Simulation summary

crystal & space group & functional & result & measured \\
\hline
Na2Re3S6 & C2/c & r²SCAN & band-gap shift per unit pressure 5.0 meV/GPa; computed dE_g/d ln V -0.20 eV; computed volume deformation potential of the minimum direct band gap -0.20 eV; bulk modulus under hydrostatic loading 39.9 GPa & - \\
Cu2O(PO4) & Pnnm & r²SCAN & band-gap shift per unit pressure 3.8 meV/GPa; computed dE_g/d ln V -0.34 eV; computed volume deformation potential of the minimum direct band gap -1.02 eV; d(log moment)/d(log volume) 0.16; bulk modulus under hydrostatic loading 89.2 GPa & - \\
CaGaO(BO3) & Ccc2 & r²SCAN & band-gap shift per unit pressure 37.1 meV/GPa; computed dE_g/d ln V -3.25 eV; computed volume deformation potential of the minimum direct band gap -5.18 eV; bulk modulus under hydrostatic loading 87.6 GPa & - \\
NiSb(PO4)2 & P21/m & r²SCAN+U & band-gap shift per unit pressure -5.4 meV/GPa; computed dE_g/d ln V 0.30 eV; computed volume deformation potential of the minimum direct band gap -0.18 eV; d(log moment)/d(log volume) 0.03; bulk modulus under hydrostatic loading 56.0 GPa & - \\
Ba2CaAl2P4 & C2/m & r²SCAN+rVV10 & band-gap shift per unit pressure -44.2 meV/GPa; computed dE_g/d ln V 2.29 eV; computed volume deformation potential of the minimum direct band gap 2.27 eV; bulk modulus under hydrostatic loading 51.9 GPa & - \\
Ag3Bi3ZrSe8 & R-3m & r²SCAN+rVV10 & band-gap shift per unit pressure -27.4 meV/GPa; computed dE_g/d ln V 1.52 eV; computed volume deformation potential of the minimum direct band gap 3.01 eV; bulk modulus under hydrostatic loading 55.5 GPa & - \\
Cu2ScO4 & C2/c & r²SCAN & band-gap shift per unit pressure -4.3 meV/GPa; computed dE_g/d ln V 0.80 eV; computed volume deformation potential of the minimum direct band gap 1.00 eV; d(log moment)/d(log volume) 0.16; bulk modulus under hydrostatic loading 186 GPa & - \\
Fe3NbV2(PO4)6 & R3 & r²SCAN+U & band-gap shift per unit pressure -16.7 meV/GPa; computed dE_g/d ln V 2.28 eV; computed volume deformation potential of the minimum direct band gap 2.19 eV; d(log moment)/d(log volume) 0.17; bulk modulus under hydrostatic loading 136 GPa & - \\
C4H10CuN12 & P21/c & r²SCAN+rVV10 & band-gap shift per unit pressure 8.4 meV/GPa; computed dE_g/d ln V -0.20 eV; computed volume deformation potential of the minimum direct band gap -0.41 eV; bulk modulus under hydrostatic loading 24.2 GPa & - \\
Cs2Na2ThO4 & C2/m & r²SCAN & band-gap shift per unit pressure 125 meV/GPa; computed dE_g/d ln V -4.79 eV; computed volume deformation potential of the minimum direct band gap -5.08 eV; bulk modulus under hydrostatic loading 38.2 GPa & - \\
GaTe (gallium telluride) & R3m & r²SCAN+rVV10 & band-gap shift per unit pressure -233 meV/GPa; computed dE_g/d ln V 5.22 eV; computed volume deformation potential of the minimum direct band gap 1.31 eV; bulk modulus under hydrostatic loading 22.4 GPa & GaTe (C2/m): bulk modulus 30 GPa (lattice constants under pressure) \\
BaHgO2 & R-3m & r²SCAN & band-gap shift per unit pressure 20.4 meV/GPa; computed dE_g/d ln V -0.96 eV; computed volume deformation potential of the minimum direct band gap 1.13 eV; bulk modulus under hydrostatic loading 47.2 GPa & - \\
Li3BP2O8 & P-1 & r²SCAN & band-gap shift per unit pressure 83.6 meV/GPa; computed dE_g/d ln V -5.46 eV; computed volume deformation potential of the minimum direct band gap -5.46 eV; bulk modulus under hydrostatic loading 65.3 GPa & - \\
Sr5Cu2O8 & I4/mmm & r²SCAN & band-gap shift per unit pressure 12.0 meV/GPa; computed dE_g/d ln V -1.27 eV; computed volume deformation potential of the minimum direct band gap -1.27 eV; bulk modulus under hydrostatic loading 106 GPa & - \\
AgIn3Te4 & P-4m2 & r²SCAN+rVV10 & band-gap shift per unit pressure -41.1 meV/GPa; computed dE_g/d ln V 1.33 eV; computed volume deformation potential of the minimum direct band gap 0.72 eV; bulk modulus under hydrostatic loading 32.4 GPa & - \\
C (carbon) & Fd-3m & r²SCAN & band-gap shift per unit pressure 5.2 meV/GPa; computed dE_g/d ln V -2.35 eV; computed volume deformation potential of the minimum direct band gap -2.83 eV; bulk modulus under hydrostatic loading 451 GPa & pressure slope of the gap 5 meV/GPa (diamond, indirect gap), bulk modulus 443 GPa (diamond, polycrystal, CVD diamond) \\
CsEuAsS3 & P21/c & r²SCAN+rVV10 & band-gap shift per unit pressure -39.8 meV/GPa; computed dE_g/d ln V 1.02 eV; computed volume deformation potential of the minimum direct band gap 0.75 eV; d(log moment)/d(log volume) 0.01; bulk modulus under hydrostatic loading 25.6 GPa & - \\
Ag2GaAlO4 & I-4 & r²SCAN & band-gap shift per unit pressure 2.0 meV/GPa; computed dE_g/d ln V -0.24 eV; computed volume deformation potential of the minimum direct band gap -0.27 eV; bulk modulus under hydrostatic loading 119 GPa & - \\
BiMnF5 & C2/c & r²SCAN+U & band-gap shift per unit pressure 33.4 meV/GPa; computed dE_g/d ln V -1.64 eV; computed volume deformation potential of the minimum direct band gap -1.37 eV; d(log moment)/d(log volume) 0.00; bulk modulus under hydrostatic loading 49.0 GPa & - \\
CdPt3O6 & Cmmm & r²SCAN & band-gap shift per unit pressure 12.8 meV/GPa; computed dE_g/d ln V -2.79 eV; computed volume deformation potential of the minimum direct band gap -2.75 eV; bulk modulus under hydrostatic loading 218 GPa & - \\
pseudo-hollandite TlCr5Se8 & - & r²SCAN & band-gap shift per unit pressure -59.2 meV/GPa; computed dE_g/d ln V 3.05 eV; computed volume deformation potential of the minimum direct band gap 0.83 eV; d(log moment)/d(log volume) 0.39; bulk modulus under hydrostatic loading 51.4 GPa & - \\
LiFe(SeO4)2 & C2/m & r²SCAN+U & band-gap shift per unit pressure -47.5 meV/GPa; computed dE_g/d ln V 1.43 eV; computed volume deformation potential of the minimum direct band gap 1.45 eV; d(log moment)/d(log volume) 0.00; bulk modulus under hydrostatic loading 30.0 GPa & - \\
C12H10Cl2N2O6 & P-1 & r²SCAN+rVV10 & band-gap shift per unit pressure -70.9 meV/GPa; computed dE_g/d ln V 1.32 eV; computed volume deformation potential of the minimum direct band gap 1.31 eV; bulk modulus under hydrostatic loading 18.6 GPa & - \\
BiMg2MnO6 & R3 & r²SCAN+U & band-gap shift per unit pressure -2.3 meV/GPa; computed dE_g/d ln V 0.35 eV; computed volume deformation potential of the minimum direct band gap -3.68 eV; d(log moment)/d(log volume) 0.71; bulk modulus under hydrostatic loading 152 GPa & - \\
K2HfBr2Cl4 & C2/m & r²SCAN+rVV10 & band-gap shift per unit pressure -88.5 meV/GPa; computed dE_g/d ln V 1.42 eV; computed volume deformation potential of the minimum direct band gap 1.44 eV; bulk modulus under hydrostatic loading 16.0 GPa & - \\
LaMo3(BO3)4 & R32 & r²SCAN+U & band-gap shift per unit pressure 10.6 meV/GPa; computed dE_g/d ln V -1.66 eV; computed volume deformation potential of the minimum direct band gap -1.57 eV; d(log moment)/d(log volume) 0.21; bulk modulus under hydrostatic loading 156 GPa & - \\
NaAuSe2 & P21/c & r²SCAN & band-gap shift per unit pressure -6.7 meV/GPa; computed dE_g/d ln V 0.19 eV; computed volume deformation potential of the minimum direct band gap 0.83 eV; bulk modulus under hydrostatic loading 28.3 GPa & - \\
InAlAs2 & R3m & r²SCAN+rVV10 & band-gap shift per unit pressure 88.7 meV/GPa; computed dE_g/d ln V -6.02 eV; computed volume deformation potential of the minimum direct band gap -6.02 eV; bulk modulus under hydrostatic loading 67.8 GPa & - \\
CaPtTeO6 & P-31c & r²SCAN & band-gap shift per unit pressure 17.5 meV/GPa; computed dE_g/d ln V -1.79 eV; computed volume deformation potential of the minimum direct band gap -1.86 eV; bulk modulus under hydrostatic loading 102 GPa & - \\
CdThMo3O12 & P63/m & r²SCAN & band-gap shift per unit pressure 18.9 meV/GPa; computed dE_g/d ln V -0.65 eV; bulk modulus under hydrostatic loading 34.2 GPa & - \\
Sc2Zr5O13 & R3 & r²SCAN & band-gap shift per unit pressure 13.8 meV/GPa; computed dE_g/d ln V -2.91 eV; computed volume deformation potential of the minimum direct band gap -3.41 eV; bulk modulus under hydrostatic loading 211 GPa & - \\
TlBe2F5 & C2/c & r²SCAN & band-gap shift per unit pressure -104 meV/GPa; computed dE_g/d ln V 2.37 eV; computed volume deformation potential of the minimum direct band gap 0.34 eV; bulk modulus under hydrostatic loading 22.7 GPa & - \\